As measured, FeOCl (Pmmn) has a band gap of 1.9 eV. We ran r2SCAN on iron(III) oxychloride (space group Pmmn) and found that its calculated electronic band gap is 1.32 eV.

In the lab, Cs2AgBiBr6 (Fm-3m) shows a band gap of 2.12 eV (cubic double perovskite, single crystal, 300 K, UV-visible absorption). We ran G0W0 from r2SCAN on caesium silver bismuth bromide (space group Fm-3m) (after r2SCAN+rVV10 structural relaxation) and found that its calculated electronic band gap is 2.68 eV.

In the lab, HgGa2Se4 (I-4) shows a band gap of 1.95 eV (defect chalcopyrite, 298 K). We ran G0W0 from r2SCAN on defect chalcopyrite mercury selenogallate (after r2SCAN+rVV10 structural relaxation) and found that its calculated electronic band gap is 2.13 eV.

Experiment gives NdScO3 (Pnma) a band gap of 5.52 eV (film, ellipsometry). When perovskite neodymium scandium oxide (geometry: r2SCAN) is calculated with HISS (remark: 4f levels left out), the calculated electronic band gap is 7.06 eV.

In the lab, CoCl2 (R-3m) shows an optical gap of 3.35 eV (single crystal, charge-transfer absorption edge). We ran HSEsol on CdCl2-type cobaltous chloride and found that its calculated electronic band gap is 3.97 eV.

We ran B3LYP on Zn2MoO4(TeO3) (space group P21) (geometry: r2SCAN) and found that its calculated electronic band gap is 5.15 eV.

When SrCd2Sb2 (space group P-3m1) (on the r2SCAN+rVV10 structure) is calculated with G0W0 from r2SCAN, the calculated electronic band gap is 0.74 eV.

When lithium perchlorate (space group Pnma) is calculated with r2SCANh, the calculated electronic band gap is 8.20 eV.